First-principles data

diffusion Monte Carlo on cohesion (with LDA's fixed nodes, against r²SCAN) predicts that B5C36N5 [P1] has a diffusion Monte Carlo correction to the cohesive energy of 0.00 eV/atom.

r²SCAN gives tetragonal Nb3Si2 (niobium silicide) [P4/mbm] a D_calc of 7.01 g/cm3, a cohesive energy of 6.43 eV/atom and a DOS(EF) of 0.658 per eV per atom.

r²SCAN+rVV10 predicts that tetragonal Nb2VO3 (niobium vanadium oxide) [P4/mmm] has a V/N of 12 A^3/atom.

Measurements on CaCr2O4 (Pmmn) find a volume of 11.79 Å³/atom (diffraction). r²SCAN+U gives orthorhombic calcium chromite (CaCr2O4) [Pmma] a V/N of 12 A^3/atom.

r²SCAN gives the (2 1 0) surface of orthorhombic RbLiN2O6 [P212121] a specific surface energy of 0.2 J/m².

a test of r²SCAN+U+rVV10's magnetic order (no splitting calculated) gives monoclinic CuAgK4SiF12 [P2/m] (remark: not an altermagnet) an average altermagnetic spin splitting (HSE06) of 0.000 eV.

r²SCAN+rVV10 gives monoclinic BiCd3Br3 (bismuth cadmium bromide) [Pm] an incompressibility of 17 GPa.

r²SCAN gives monoclinic Nb3In6Si (niobium indium silicide) [C2/m] a total magnetic moment per atom of 0.0 μB per atom.

r²SCAN predicts that orthorhombic CaMnO2 (calcium manganese oxide) [Amm2] has a total magnetic moment per atom of 0.0 μB per atom.

r²SCAN+U gives trigonal RhSc3FeCu3O9 [P3m1] a G-modulus of 50 GPa and a modulus of elasticity in tension of 135 GPa.

r²SCAN+U gives monoclinic NiMgSi2O6 [P21/c] an incompressibility of 128 GPa.

r²SCAN predicts that rhombohedral OsHfScNi3Ba6O18 [R3m] has an incompressibility of 142 GPa.

GGA-PBEsol predicts that tetragonal TiFeLaSrBN3 [P4/nmm] has a G-modulus of 40 GPa and a modulus of elasticity in tension of 110 GPa.

r²SCAN predicts that HfTa2W4 [R3] has a ΔEf of -0.1 eV/atom.

r²SCAN+rVV10 predicts that Y3AlSb4 [Pmn21] has a ΔEf of -1.0 eV/atom.

r²SCAN predicts that hexagonal intermetallic FeRu [P-6m2] has a ΔEf of 0.1 eV/atom.

HSEsol predicts that monoclinic Li4SeS4 [C2/m] has a V/N of 23 A^3/atom.

HSE06 gives monoclinic CaNiScO4 (calcium nickel scandium oxide) [P21/c] a V/N of 11 A^3/atom.

r²SCAN+U predicts that Lu2CuFeO5 [P31m] has a total magnetic moment per atom of 0.0 μB per atom.

PET-MAD, harmonic, on a structure that the potential relaxed and DFT didn't gives triclinic Y2SbO5 [P-1] a lowest Γ-point optical phonon frequency from a machine-learned potential (negative if imaginary) of 52 cm⁻¹, a highest zone-centre mode wavenumber from an ML force field neglecting LO/TO splitting of 786 cm⁻¹, a lowest phonon frequency at cell-doubling wavevectors from a machine-learning potential (negative if imaginary) of 23 cm⁻¹, an imaginary soft-mode frequency from an ML potential (most negative value, 0 if none) of 0 cm⁻¹, a highest phonon frequency from a machine-learned interatomic potential of 795 cm⁻¹ and a mean phonon frequency ⟨ω⟩ (MLIP) of 331 cm⁻¹.

r²SCAN gives monoclinic InGe3N5 [Cc] a D_calc of 5.65 g/cm3, an E_compound − E_competing phases of 133 meV per atom and a cohesive energy of 4.24 eV/atom.

PBEsol+DMFT at 600 K with a fixed double counting, paramagnetic gives orthorhombic Mg5Rh6Sb (magnesium rhodium antimonide) [Immm] a paramagnetic DMFT band gap of 0.0 eV, a m*/m_DFT from DMFT of 1.14, a DMFT-calculated electronic heat capacity coefficient per f.u. of 10.6 mJ/(mol K²), a largest equal-time local moment ⟨m_z²⟩^(1/2) from dynamical mean-field theory (DMFT) of 1.04 μ_B and a maximum persistent local magnetic moment along one axis in the paramagnetic state (DMFT) of 0.05 μ_B.

r²SCAN gives tetragonal SrAl3B (strontium aluminum boride) [P4mm] an E_compound − E_competing phases of 24 meV per atom and a DOS(EF) of 0.21 per eV per atom.

a photovoltaic cell's simulation (drift-diffusion, with HSE06's gap and AMSET on r²SCAN's bands) predicts that InGa3N4 [Pmc21] (light: 520, lifetime: 1, gap: HSE06, bands: semilocal) has a ηPV (520 nm laser illumination) of 64.3 %, a PV cell open circuit voltage under laser light (λ = 520 nm) of 1.78 V, a short-circuit responsivity under a 520 nm laser of 415 mA/W and a FF (laser, λ = 520 nm) of 87 %.

r²SCAN predicts that trigonal W3Nb6Sr3NaTe3O36 [P-3m1] has a V/N of 14 A^3/atom.

r²SCAN+DMFT at 600 K gives Ca4AgO5 [C2/m] (double counting: following, bands: r2scan, kelvin: 600) a proportion of states on the magnetic ions at that gap's poorer edge of 31 %.

Measurements on FeTe2 (Pnnm) find a band gap of 0.92 eV (marcasite, polycrystal, thermal gap, from data above 600 K). HSE06 predicts that marcasite iron ditelluride [Pnnm] has a calculated bandgap energy of 1.1 eV.

HSE06 gives MnF2 [Fd-3m] a total magnetic moment per atom of 0.0 μB per atom.

r²SCAN predicts that monoclinic Ca2GaSnN3 (calcium gallium tin nitride) [P21/m] has a ΔEf of -0.7 eV/atom.

r²SCAN gives cubic Ba2RuTaO6 (barium ruthenium tantalum oxide) [Fm-3m] a V/N of 13 A^3/atom.

r²SCAN predicts that hexagonal ZrMoN2 (zirconium molybdenum nitride) [P63/mmc] has a G-modulus of 176 GPa and a modulus of elasticity in tension of 439 GPa.

r²SCAN gives tetragonal intermetallic CrAgAl2 [P4/mmm] a D_calc of 5.94 g/cm3, an E_compound − E_competing phases of 69 meV per atom, a cohesive energy of 3.48 eV/atom and a DOS(EF) of 0.26 per eV per atom.